First-principles data

Cu3Pd8 (space group C2/m, no. 12) | r²SCAN | lattice parameter along the a axis: 8.668 Å | b: 3.798 Å | lattice constant c: 9.770 Å | mass per unit volume: 11.12 g/cm³ | average nearest-neighbor distance: 2.687 Å | angle β between the conventional lattice vectors a and c: 104.7 degrees
SmSF (space group P4/nmm), at 16 GPa | GGA-PBEsol | lattice parameter along the a axis: 3.690 Å | lattice constant c: 6.556 Å | mass per unit volume: 7.494 g/cm³ | average nearest-neighbor distance: 2.490 Å | minimum first-shell coordination distance d_min of Sm: 2.381 Å | maximum distance from Sm to its first-shell neighbors: 2.381 Å; vs expt.: SmSF (P4/nmm) at ambient pressure: a = 3.872, c = 6.875 Å (diffraction); SmSF (tetragonal PbFCl type, P4/nmm) at ambient pressure: density 6.49 g/cm³ (X-ray density)
SbS2 (space group C2/m, no. 12), initial structure: C2 | r²SCAN+D4 (remark: doubtful: it includes the strain energy of another functional's geometry) | formation energy per atom: -0.3 eV atom⁻¹
Rh3Zr2Y2 (space group R-3m, no. 166), (0001)-plane biaxial strain: -0.5% | r²SCAN | N(E) within ~0.2 eV of E_F: 0.550 states/eV per atom | strain-induced change in total energy: 0.533 meV atom⁻¹ | mean in-plane normal stress in the tension-positive convention: -0.645 GPa
ZnHgTe2 (space group P63mc, no. 186) | PBE0 | theoretical minimum direct energy gap: 1.504 eV
Mo2Ti2WC5 (space group R3m, no. 160) | LAK (remark: doubtful: it includes the strain energy of another functional's geometry) | formation energy per atom: -0.3 eV atom⁻¹
ZnCaSe2 (space group I-42d, no. 122) | GGA-PBEsol | formation energy per atom: -1.2 eV atom⁻¹
Au6MnHf (space group C2/m, no. 12) | r²SCAN | formation energy per atom: -0.3 eV atom⁻¹
MgIn2S4 (magnesium indium sulfide) (space group P63mc, no. 186), ε_[1-100] = +1%, uniaxial | r²SCAN+D3(BJ) | mean lateral strain ε_lat: -0.403 %
Sn4Ca2Se3S3 (space group P2/m, no. 10) | GGA-PBEsol | lattice parameter along the a axis: 7.152 Å | b: 4.128 Å | lattice constant c: 10.19 Å | mass per unit volume: 4.900 g/cm³ | average nearest-neighbor distance: 2.909 Å | angle β between the conventional lattice vectors a and c: 90.00 degrees
MnCoAsP7 (space group Cc) | GGA-PBE | atomic volume: 15 Å³ per atom
PtRh6 (space group C2/m, no. 12) | HSE | bulk modulus K: 291 GPa